Calculated properties

## TlTeO3F (space group P2_1/m)
r2SCAN+D3(BJ) results
electron band mass: 0.65 m0

## Y2Ni4Si2AsP (space group Amm2)
PET-OMat-S (machine-learned potential) results
formation energy per atom: -0.91 eV atom⁻¹

## CsK2LaI6 (space group R3)
SevenNet-0 (machine-learned potential) results
atomic volume: 56.1 A^3/atom

## B4PAsSb2 (space group Pmm2), at 6 GPa
r²SCAN results
remark: without LO-TO splitting
highest optical phonon frequency at Γ: 739 cm⁻¹

## Ra2Fe4AsP3 (space group Amm2)
HISS results
computed energy gap: 0.00 eV

## 2H delafossite silver aluminate, -0.75% biaxial strain in the (11-20) plane
r2SCAN+D3(BJ) results
atomic volume: 10.8 A^3/atom
experiment: unstrained AgAlO2 (P63/mmc): volume 11.09 Å³/atom (diffraction)

## AsSeCl (space group P3m1), at 2 GPa
DFT-LDA results
computed minimum direct energy gap: 0.845 eV

## Cd3Al3Sb3SO2 (space group Cm)
r2SCAN+D3(BJ) results
atomic volume: 23.6 A^3/atom